- BaRuBi2 in I4/mmm: SevenNet-l3i5 (machine-learned potential) cell volume per atom 32.5 Å3/atom
- SnGeO4 in P-421m: PET-MAD-S 1.6+D3(BJ) (machine-learned potential) C44 115.8 GPa, Hill-averaged Poisson ratio 0.278, vL (polycrystal) 7.495 km s⁻¹, aggregate shear-wave velocity VS 4.153 km s⁻¹, ΘD (elastic) 627.4 K
- ZrSi2N4 in Pm, -1.2% uniaxial strain along [010]: GFN1-xTB (tight binding) (remark: doubtful) effective mass of electrons 2.88 m_0
- IrCo in R-3m, -0.5% biaxial strain in the (0001) plane: MACE-MPA-0 (machine-learned potential) cell volume per atom 12.9 Å3/atom
- BeVMn in Ama2, +1.5% biaxial strain in the (001) plane: LDA D(E) averaged from about 0.4 eV below to about 0.4 eV above EF 0.865 states/eV per atom
- Fe9PtNi2 in P4/mmm, at 5 GPa: PBEsol D(E) averaged from about 0.4 eV below to about 0.4 eV above EF 1.186 states/eV per atom, spin polarization ratio near the Fermi energy -28.05 %, maximum local spin moment 2.500 μB
- GST-124, 2D slab: r2SCAN calculated direct gap Eg,dir 0.632 eV
- Sr2HfTiO6 in I4/m: LDA+U (remark: doubtful) reciprocal of the direction-averaged inverse hole effective mass 1.769 m_0
- yttrium orthoniobate in P-4m2: MACE-MPA-0 (machine-learned potential) cell volume per atom 11.8 Å3/atom [measured: YNbO4 (C2/c): volume = 12.36 Å³/atom (diffraction)]
- HfTa3O8 in P-4m2, on the lattice of HfZr3O8: PBE mean distance to the closest neighbouring atom 2.047 Å, average of the 4 shortest interatomic distances from the Ta site 2.041 Å
- MgGeO3 in P4mm: B3LYP calculated direct gap Eg,dir 4.409 eV [measured: MgGeO3 (Pbca): optical gap = 5.68 eV (polycrystal, 295 K, diffuse reflectance)]
- Cs2MnCl6 in Fm-3m: LDA maximum local spin moment 2.742 μB
- LaNiGa2 in Cmmm: PBEsol cell volume per atom 19.2 Å3/atom
- Sc2In2AlN5 in C2/m, -0.75% uniaxial strain along [010]: PBEsol strain energy 0.713 meV/atom, applied uniaxial stress (σ > 0 for tension) -2.558 GPa
- HfZrP2Cl2, 2D slab: HSE06@PBE (remark: doubtful) electron affinity (EA) 4.20 eV
- AgCuIn in R3m: PBEsol average Fermi velocity 10.69 10⁵ m/s
- Si5Ge4Sn in R3m, at 1 GPa: GFN1-xTB (tight binding) cell volume per atom 23.4 Å3/atom
- Cu2PbO2 in C2/c, -2.25% biaxial strain in the (010) plane, other dimensions held: HSE06 calculated band gap Eg 1.48 eV [measured: unstrained Cu2PbO2 (C2/c): band gap = 1.7 eV (powder, optical measurement)]
- PdNiGe2 in P21/m: PET-OMat-S (machine-learned potential) minimum optical phonon frequency ω_min at the Γ point (imaginary modes negative) 86.13 1/cm
- BaZr3O6 in R32, at 5 GPa: PBEsol lattice parameter a 5.932 Å, lattice constant c 12.98 Å, ρ 6.385 g/cm3, mean distance to the closest neighbouring atom 2.106 Å, minimum first-shell distance around O 2.028 Å, longest O–neighbour distance in the first coordination sphere 2.251 Å
- α′-CoFe: r2SCAN magnetic moment per atom 2.42 μB/atom [measured: saturation moment per atom = 2.35 μB (CsCl type (B2), atomically ordered)]
- GaB3N3P in P3m1, on the lattice of AlB3N3P: GW (G0W0 from PBE) calculated band gap Eg 1.17 eV
- LiAgNiTe2 in C2/m: PBEsol ρ 5.871 g/cm3, mean distance to the closest neighbouring atom 2.639 Å, lattice parameter a 8.028 Å, lattice parameter b 6.846 Å, lattice constant c 5.284 Å, cell angle beta (conventional cell) 123.4 deg
- Cd2HgS3 in P3m1, +2% biaxial strain in the (0001) plane: PET-OMAD-S (machine-learned potential) (remark: without LO-TO splitting) highest Γ-point phonon frequency 282 1/cm